Calculations on BeCdSe2 in Pmc21, no. 26 with HSE06 yield a calculated direct band gap of 2.498 eV.
Calculations on the neutral carbon interstitial in Ga3Se4 in P-43m, no. 215 (28-site supercell, μ_Se at the Se-rich limit) with r2SCAN (remark: doubtful: it includes the strain energy of another functional's geometry) yield an E_f of 2.24 eV.
Calculations on MgHfAs2 in R3m, no. 160 with PET-OMAD-S (machine-learned potential) yield a single-crystal elastic constant C44 of 7.13 GPa, a VRH Poisson's ratio of 0.397, a longitudinal acoustic velocity (polycrystalline average) of 3.817 km/s, an aggregate shear-wave velocity V_S of 1.575 km/s and a Debye temperature from elastic constants of 193.8 K.
Calculations on boron incorporated on the zinc sublattice in Sr3ZnPtO6 in R-3c, no. 167 (1 of 4 replaced) with r2SCAN yield a net magnetic moment of the simulation cell (spin only) of 1 μ_B and a largest atomic spin magnetic moment of 0.256 μ_B.
Calculations on FeCo2Ni2(11-20) in R3m, no. 160 (d_slab = 6.1 Å) with r2SCAN yield an E_vac − E_F of 4.26 eV.
Calculations on nickel incorporated on the iron sublattice in iron(III) titanate in C2/c, no. 15 (1 of 8 replaced) with DD-r2SCANH yield a calculated largest energy gap near the Fermi level of 1.250 eV, a calculated energy gap between occupied and unoccupied states of 1.250 eV, a net magnetic moment of the simulation cell (spin only) of 2 μ_B and a largest atomic spin magnetic moment of 3.962 μ_B. As measured, undoped Fe2TiO5 (Cmcm) has a band gap of 2.1 eV.
With rVV10, we obtain for bismuth incorporated on the sulfur sublattice (next to 3 Pt) in Sn2PtS2Se4 in P3m1, no. 156 (1 of 8 replaced) a substitution energy of 0.30 eV.
With HSE06, we obtain for zinc-blende scandium mononitride a modulus of rigidity (Hill average) of 50.43 GPa, a VRH-averaged elastic modulus E of 136.2 GPa, a single-crystal elastic constant C11 of 186.1 GPa, a single-crystal elastic constant C12 of 135.4 GPa, a single-crystal elastic constant C44 of 79.76 GPa and a VRH Poisson's ratio of 0.351.
With PET-OMat-S (machine-learned potential), we obtain for Ga2BP3 in P3m1, no. 156 a modulus of rigidity (Hill average) of 59.61 GPa, a VRH-averaged elastic modulus E of 147.6 GPa, a single-crystal elastic constant C11 of 168.6 GPa, a single-crystal elastic constant C12 of 51.00 GPa, a single-crystal elastic constant C13 of 47.67 GPa and a single-crystal elastic constant C33 of 221.8 GPa.
Calculations on the (100) surface of YBO2Se in Cmc21 (8.4 Å film) with TASK yield a VBM depth below vacuum of 5.10 eV.
With r2SCAN+D3(BJ), we obtain for Se substituting for S (2-fold site) in SbAsS3 in Pnma (1 in 24) a calculated largest energy gap near the Fermi level of 1.556 eV and a calculated energy gap between occupied and unoccupied states of 1.556 eV. As measured, SbAsS3 (amorphous) has an optical gap of 1.87 eV (film, 298 K, indirect allowed Tauc fit, after 532 nm laser illumination, optical transmission).
With r2SCAN+D3(BJ), we obtain for a two-dimensional (2D) nanosheet of ZrSSe in P2/m, no. 10 (1 ML) a hole effective mass m_h* harmonically averaged over directions of 0.215 m_e.
With HSE06, we obtain for the (110) surface of CrTiCN in P4mm (10.4 Å film) a mean density of states in a window of roughly ±0.2 eV centred on E_F of 0.153 states/eV per atom, a spin polarization near the Fermi level of 19.25 % and a largest atomic spin magnetic moment of 2.570 μ_B.
Calculations on Ta substituting for Ni in L12 PtNi3 in Pm-3m (1 in 24) with PBEsol yield a substitution energy of -1.70 eV.
Calculations on a neutral missing hafnium atom (site 2 of 2) in Hf3ZrRu4 in Pmmm, no. 47 (32-atom supercell) with HISS yield a mean density of states in a window of roughly ±0.4 eV centred on E_F of 0.201 states/eV per atom.
Calculations on PbSbO2I(100) in Cmcm, no. 63 (d_slab = 5.7 Å) with HISS yield a calculated E_gap of 2.70 eV. Measurements on bulk PbSbO2I (alloy, I4/mmm) find a band gap of 2.48 eV (UV/Vis diffuse reflectance).
With r2SCAN+SOC, we obtain for silver incorporated on the gold sublattice in Ti4AuC2As in P-6m2, no. 187 (1 of 4 replaced) a mean density of states in a window of roughly ±0.4 eV centred on E_F of 0.605 states/eV per atom.
Calculations on Al5PAs4 in Imm2, no. 44 with PBEsol (remark: doubtful) yield a relative permittivity ε_r (electronic contribution, averaged over directions) of 9.308 and a direction-averaged n(0) of 3.051.
Calculations on cadmium incorporated on the mercury sublattice in AgHg2TlS4 in I-42m, no. 121 (1 of 8 replaced) with MS0 (remark: doubtful: it includes the strain energy of another functional's geometry) yield a substitution energy of -1.00 eV.
With HSE06, we obtain for Nb2Fe in I4/mmm, no. 139 a total magnetic moment per atom of 0.27 μB/atom.
Calculations on Cu2STe in P4mm, no. 99 with rev-vdW-DF2 yield a mean density of states in a window of roughly ±0.4 eV centred on E_F of 0.610 states/eV per atom.
Calculations on θ-manganese mononitride in I4/mmm, no. 139 with PBEsol yield a mean density of states in a window of roughly ±0.4 eV centred on E_F of 0.543 states/eV per atom and a largest atomic spin magnetic moment of 2.760 μ_B. In experiments on MnN (θ, tetragonally distorted rocksalt, I4/mmm), the ordered moment is 3.3 μB (for Mn, 298 K, neutron powder diffraction).
With r2SCAN, we obtain for ZnInNO(010) in Pmc21, no. 26 (d_slab = 11.6 Å) a surface formation energy of 1.72 J m⁻².
With vdW-DF3-opt1, we obtain for Be2SeTe in I-42d, no. 122 a calculated largest energy gap near the Fermi level of 2.149 eV and a calculated energy gap between occupied and unoccupied states of 2.149 eV.
With HSE12, we obtain for the (110) surface of KBr3 in P-1 (10.9 Å film) a VBM depth below vacuum of 7.32 eV.
Calculations on a neutral missing aluminum atom in HfMn4Al in F-43m, no. 216 (24-atom supercell) with PBEsol (remark: doubtful) yield a net magnetic moment of the simulation cell (spin only) of 0.006 μ_B and a largest atomic spin magnetic moment of 0.002 μ_B.
Calculations on SnS2 in Fd-3m with HSE06 yield a calculated largest energy gap near the Fermi level of 2.073 eV and a calculated energy gap between occupied and unoccupied states of 2.073 eV. Experimentally, SnS2 (P-3m1) has a band gap of 2.28 eV (single crystal, p-type, halogen-free vapor transport, 5% excess sulfur).
Calculations on SrTa4O11 in P6322, no. 182 with HSE06 yield an E_f of -3.09 eV per atom.
With PBEsol, we obtain for the (110) surface of NbRu3Ge2 in P4/mmm (6.3 Å film) an E_vac − E_F of 4.59 eV.
With LDA, we obtain for a neutral O interstitial in Mo4S3Se2Te3 in Pm (24-atom cell) a calculated largest energy gap near the Fermi level of 0.635 eV and a calculated energy gap between occupied and unoccupied states of 0.635 eV.
Calculations on Hf5ScRu4Ga2 in I4/mmm, no. 139 with r2SCAN yield a mean density of states in a window of roughly ±0.4 eV centred on E_F of 0.453 states/eV per atom, a modulus of rigidity (Hill average) of 73.33 GPa, a VRH-averaged elastic modulus E of 191.4 GPa, a mixing enthalpy with respect to P4/mmm Sc3Ru2Ga and P4/mmm Hf3Ru2Ga of -17.76 meV/atom, a VRH Poisson's ratio of 0.305 and a longitudinal acoustic velocity (polycrystalline average) of 4.687 km/s.
Calculations on a neutral Sn-on-Se antisite (next to 6 Pb) in Pb2Cd2SnSe5 in C2/m (30-atom cell, from the pure elements) with PET-OMat-S (machine-learned potential) yield an E_f of 2.61 eV.